SevenNet-0+D3(BJ) (machine-learned potential) run on Cd1 Te1 (Pnma, no. 62) (remark: doubtful: it relaxed to a cell whose proportions differ from the given one's by over 8%) finished: E_f = -0.32 eV atom⁻¹ [experiment: Cd1 Te1 (F-43m): formation enthalpy = -101 kJ/mol (at 298 K, by metal solution calorimetry)]
SevenNet-0 (machine-learned potential) run on SnGe (Cm) finished: E_f = 0.05 eV atom⁻¹
DFT-HSE06 run on Nb1 Ru2 V1 (P4/mmm, no. 123) (remark: doubtful: it includes the strain energy of another functional's geometry) finished: E_f = -0.41 eV atom⁻¹
DFT-HSE06 run on C2 In12 N3 P1 (P1, no. 1) (remark: doubtful: it includes the strain energy of another functional's geometry) finished: E_f = 0.46 eV atom⁻¹
DFT-r2SCAN run on Nb2 Se3 (P3m1, no. 156) (remark: doubtful: it includes the strain energy of another functional's geometry) finished: E_f = -0.93 eV atom⁻¹
LAK run on Ge3 Mg1 O8 Zn1 (Cm, no. 8) (remark: doubtful: it includes the strain energy of another functional's geometry) finished: E_f = -2.03 eV atom⁻¹
MACE-MPA-0 (machine-learned potential) run on Ta1 Ti1 W2 (F-43m, no. 216) finished: E_f = -0.04 eV atom⁻¹
r2SCAN+SOC run on Sc2S2Se (Immm) (remark: doubtful: it includes the strain energy of another functional's geometry) finished: E_f = -2.14 eV atom⁻¹
DFT-PBEsol run on Cu2 S1 Se2 Si1 (Cmc2_1, no. 36) finished: E_f = -0.33 eV atom⁻¹
PET-OMat-S (machine-learned potential) run on As1 Cu1 Hf1 Si1 (P4/nmm, no. 129) finished: E_f = -0.52 eV atom⁻¹
DFT-HSE06 run on Fe1 Sc5 (C2/m, no. 12) (remark: doubtful: it includes the strain energy of another functional's geometry) finished: E_f = 0.10 eV atom⁻¹
mBEEF run on O3 Se5 Zn4 (P-43m, no. 215) finished: E_f = 0.22 eV atom⁻¹
DFT-r2SCAN run on ScBi2Se3SCl (Cm) (remark: doubtful: it includes the strain energy of another functional's geometry) finished: E_f = -1.05 eV atom⁻¹
OFR2 run on Bi1 La1 Te1 Y1 (R3m, no. 160) (remark: doubtful: it includes the strain energy of another functional's geometry) finished: E_f = -1.38 eV atom⁻¹
DFT-PBEsol run on CoCu2Al4 (Cm) finished: E_f = -0.21 eV atom⁻¹
DFT-r2SCAN run on N2 Si3 Ti6 (C2/m, no. 12) finished: E_f = -0.96 eV atom⁻¹
PET-OMat-S+D3(BJ) (machine-learned potential) run on Cd4 Hg2 Mg1 Te8 Zn1 (P1, no. 1) finished: E_f = -0.34 eV atom⁻¹
PET-MAD-S 1.6 (machine-learned potential) run on Ba1 Hf1 S3 (R-3c, no. 167) finished: E_f = -2.18 eV atom⁻¹
DFT-r2SCAN run on Ba2Ag2AsSb (P-6m2) finished: E_f = -0.93 eV atom⁻¹
DFT-HSE06 run on FeIr3Ga2 (P4/mmm) (remark: doubtful: it includes the strain energy of another functional's geometry) finished: E_f = -0.53 eV atom⁻¹
DFT-PBEsol run on Mn3 S4 Sc1 (Pm-3m, no. 221) (remark: not the ground state) finished: E_f = -0.86 eV atom⁻¹
PET-OMAD-S (machine-learned potential) run on Ga1 In3 N6 Sc2 (C2/m, no. 12) finished: E_f = -0.58 eV atom⁻¹
PET-OMat-S (machine-learned potential) run on Cu2 Hf1 Sc3 (P4/mmm, no. 123) finished: E_f = -0.16 eV atom⁻¹
DFT-r2SCAN run on Al4 As1 Ga6 N3 P6 (C2, no. 5) finished: E_f = -0.57 eV atom⁻¹
DFT-PBEsol run on Ag3 Pt5 Ta1 (Imm2, no. 44) finished: E_f = -0.22 eV atom⁻¹
vdW-DF2 run on In1 Sc1 Zr1 (P6_3/mmc, no. 194) (remark: doubtful: it includes the strain energy of another functional's geometry) finished: E_f = -0.16 eV atom⁻¹
r2SCAN+D3(BJ)-ATM run on Mg5 P4 Sr1 (P-3m1, no. 164) finished: E_f = -0.98 eV atom⁻¹
DFT-PBEsol run on Hf2 Sc1 Zn9 (C2/m, no. 12) finished: E_f = -0.25 eV atom⁻¹
DFT-r2SCAN run on Be4SeO7 (R3) finished: E_f = -1.30 eV atom⁻¹
MACE-MPA-0 (machine-learned potential) run on LaRuFeP2 (I-4m2) finished: E_f = -0.99 eV atom⁻¹
PET-OMAD-S (machine-learned potential) run on Cd3S2Te (P63mc) finished: E_f = -0.51 eV atom⁻¹
DFT-PBEsol run on As2 Ba3 Hf3 P4 (P-1, no. 2) finished: E_f = -1.13 eV atom⁻¹